Crystal	Space group	System	Method	Remark	Average volume per atom [Å^3/atom]	measured
InSc2AlN4	I-4m2	-	rSCAN	-	11	-
NiPtCoAl	#47	-	EAM (force field)	-	13	-
Pb₄Zn₄CoY₂	#25	+1% biaxial strain parallel to (010)	PBE	-	23	-
W3Ti4MoSi8	Pm	-	r2SCAN	-	14	-
MgZnO2	Cmmm	+1.6% biaxial strain in the (001) plane	PBE+D3	-	13	-
platinum digermanide	#64	-	LDA	-	17	PtGe2 (Pnnm): volume 17.39 Å³/atom (diffraction)
ZnPtTi₂	#123	-	PBEsol	-	15	-
PbSiSb₂	#156	-	PBEsol	-	32	-
CoAs2	Pnnm	-	PBE	-	16	CoAs2 (P21/c): volume 15.42 Å³/atom (diffraction)
SnGe3Te4	Pm	-1% biaxial strain in the (001) plane	rev-vdW-DF2	-	29	-
ZnAg₃	#221	-	LAK	-	18	-
Ni₂Na₂KF₇	#139	-	PBE+U	-	13	-
Ta5WN3	Cm	-1% biaxial strain in the (100) plane	PBE	-	13	-
Pb2ZrTiO6	P4mm	-	PBEsol	-	14	-
Mn3Ge	Pm-3m	-	MS2	-	12	-
Mg₂Na₄SeS₃	#42	-	PET-OMat-S (machine-learned potential)	-	26	-
SnGe₂	#187	+1% biaxial strain parallel to (0001)	PET-MAD-S 1.6+D3(BJ) (machine-learned potential)	-	27	-
Nb₂TaPO₁₀	#99	-	SevenNet-l3i5 (machine-learned potential)	-	17	-
GST124	#119	-	LDA	-	30	-
MoZrS₃Te	#156	-	rev-vdW-DF2	-	22	-
indium monotelluride	#12	-	PBE+D3(BJ)	-	30	InTe (Fm-3m): volume 29.22 Å³/atom (diffraction)
Ga2AlSb3	P3m1	-	PBEsol+D3(BJ)	-	28	-
H₂CdGeO₄	#6	-3% biaxial strain parallel to (001)	PBEsol	-	9	-
BiSbS₃	#71	-	r2SCAN	-	25	-
LaRuFe2O6	R3	-	PBE	doubtful	12	-
NaYGe2O6	P4/mmm	-	SevenNet-l3i5 (machine-learned potential)	-	11	-
spinel CdSc₂Se₄	-	-	PET-OMat-S (machine-learned potential)	-	26	-
AlRuLa₂O₆	#87	+1.5% biaxial strain parallel to (001)	MACE-MPA-0 (machine-learned potential)	-	12	-
Hf₂SrBaO₆	#123	-2% biaxial strain parallel to (100)	PBEsol	-	14	-
Nb₂Zr₂HfO₁₀	#166	-2% biaxial strain parallel to (0001)	PBE	-	11	-
In₃BP₄	#215	-	MS2	-	21	-
Al₃Co₂Mn₃	#187	-	SevenNet-0 (machine-learned potential)	-	13	-